Calculated properties

compound & symmetry & functional & mean atomic volume [Å3/atom] & measured \\
\hline
Mn₃Au₄ & I4/mmm & r²SCAN & 16.6 & - \\
SrY₅In₃ & P6₃/mcm & r²SCAN & 29.4 & - \\
AgHg₆F₁₂ & R3̄ & r²SCAN & 15.9 & - \\
Y₂Pd₃Ge₅ & Ibam & r²SCAN & 18.5 & - \\
Zn₃TeO₆ & R3 & r²SCAN & 10.7 & Zn3TeO6 (C2/c): volume = 11.32 Å³/atom (293 K, diffraction) \\
NiCr(PO₄)₂ & P2₁/m & r2SCAN+U & 11.0 & - \\
EuHP₄O₁₂ & P1̄ & r²SCAN & 12.9 & volume = 13.01 Å³/atom (diffraction) \\
YAg2InO4 & P-3m1 & r²SCAN & 15.7 & - \\
Hf2NiAl3 & R-3m & r²SCAN & 16.1 & - \\
RuTa₃S₆ & P6₃22 & r²SCAN & 17.1 & - \\
MgCr₅Se₈ & F4̄3m & r²SCAN & 21.7 & - \\
CaMg₉Al₃ & C2/m & r²SCAN & 22.1 & - \\